Simulation summary

In the lab, W0.5Mo0.5Se2 (monolayer, P63/mmc) shows an optical gap of 1.57 eV (monolayer, 300 K, photoluminescence). We ran PBE0 on Se_W^0 in ordered W0.5Mo0.5Se2 (P-6m2, hexagonal) (24-site supercell) and found that its calculated largest E_g near the Fermi energy is 0.392 eV and its calculated E_LUMO − E_HOMO is 0.000 eV.

We ran GGA-PBE on a (010)-oriented surface of NbO7ScY2 (Cm, monoclinic) (thickness t = 9.6 Å) and found that its electron affinity is 1.9 eV.

When V_Mo^0 (site 3 of 3) in As4Mo3Nb (Pm, monoclinic) (32-atom supercell, -1% in-plane biaxial strain, (001)-oriented in the ordered crystal's frame, pure-element reservoirs) is calculated with PW91 (remark: doubtful: it includes the strain energy of another functional's geometry), the E_f is 0.6 eV.

We ran HSE on a two-dimensional (2D) nanosheet of C2CuN2S2 (P-1, triclinic) (1 layer thick) (remark: not the ground state) and found that its magnetization M is 0.1 μB per atom.

When a (100)-oriented surface of Rh2O3(II)-type indium sesquioxide (thickness t = 4.0 Å) is calculated with GGA-PBE (remark: doubtful: it includes the strain energy of another functional's geometry), the surface energy is 1.1 J/m².

We ran rVV10 on F4GePb (P2_1, monoclinic) and found that its CBM effective mass is 1.13 mₑ.

We ran GGA-PBEsol on ordered Cd0.6Zn0.4S0.6Se0.4 (R3m, rhombohedral) and found that its CBM effective mass is 0.10 mₑ.

When Cu_i^0 in Mg3Se2Te (P-3m1, trigonal) (54-atom cell, chemical potentials of the pure elements) is calculated with WC (remark: doubtful: it includes the strain energy of another functional's geometry), the E_f is 1.0 eV.

When BeP2Si (R3m, rhombohedral) is calculated with HSE06@PBE, the calculated E_gap is 0.9 eV.

Measurements on bulk YNbO4 (C2/c) find an optical gap of 4.3 eV (luminescence excitation spectrum). When a (001)-oriented surface of yttrium orthoniobate (P2/c, monoclinic) (thickness t = 7.9 Å) is calculated with HSE06@PBE, the calculated E_gap is 5.6 eV.

When Cd_Ga in Al2GaLuO6 (R3, rhombohedral) (substituted fraction x = 1/4) is calculated with GGA-PBE, the net spin magnetisation per cell is 0.999 μB and the highest spin moment of any atom is 0.086 μB.

We ran GGA-PBE on a (010)-oriented surface of HfN3TiZr (Imm2, orthorhombic) (thickness t = 8.9 Å) (remark: doubtful: it includes the strain energy of another functional's geometry) and found that its surface energy is 1.4 J/m².

We ran GGA-PBEsol on InN5Sc3Y (Cm, monoclinic) and found that its volume per atom is 12 A^3/atom.

As measured, the (0001) surface of Zn (P63/mmc) has a work function of 4.4 eV (single crystal, (0001) face, photoemission). When a (0001)-oriented surface of hexagonal close-packed zinc metal (thickness t = 12.4 Å) is calculated with GGA-PBEsol, the WF is 4.2 eV.

When In_Ti (site 3 of 3) in C2SiTi (P3m1, trigonal) (substituted fraction x = 1/9) is calculated with LDA (remark: doubtful), the net spin magnetisation per cell is 0.307 μB and the highest spin moment of any atom is 0.013 μB.

When a two-dimensional (2D) nanosheet of ordered Zr0.5Ti0.5Se2 is calculated with MACE-MPA-0+D3(BJ) (machine-learned potential) (remark: doubtful: the cell and its end members may not have kept one structure), the mixing energy relative to isostructural TiSe2 and ZrSe2 sheets is 19.05 meV/atom.

We ran revPBE on the (11-20) surface of AuYS2 (P3m1) (8.8 Å film) (remark: doubtful: it includes the strain energy of another functional's geometry) and found that its surface energy is 0.2 J/m².

When Ti substituting for Sc (site 1 of 2) in Y2Sc3N5 (C2/m) (1 in 9) is calculated with GGA-PBE, the calculated E_LUMO − E_HOMO is 0.000 eV.

We ran GGA-PBE on CoW (P-6m2, hexagonal) and found that its ΔH_f is 0.2 eV/atom.

We ran GGA-PBE on CsRbO6Cl2 (R3m) (remark: doubtful) and found that its m_h* (harmonic average over directions) is 4.820 mₑ.

We ran GGA-PBE on the (010) surface of SiGe (Imm2) (5.9 Å film, hydrogen-capped) and found that its VBM depth below vacuum is 4.8 eV.

When a two-dimensional (2D) nanosheet of carbon (R-3m, rhombohedral) (4L) is calculated with rVV10, the lowest Γ-point phonon frequency excluding acoustic modes (imaginary reported as negative) is -30.38 cm^-1.

We ran GGA-PBE on a (100)-oriented surface of PdSi2Ti (Pmn2_1, orthorhombic) (thickness t = 3.9 Å) and found that its average DOS within approximately ±0.2 eV of the Fermi level is 0.819 states/eV per atom.

In the lab, bulk ZnTe (zincblende, F-43m) shows a band gap of 2.28 eV (300 K). We ran HSE06@PBE on a (110)-oriented surface of zinc telluride (thickness t = 10.6 Å) and found that its calculated E_gap is 2.5 eV.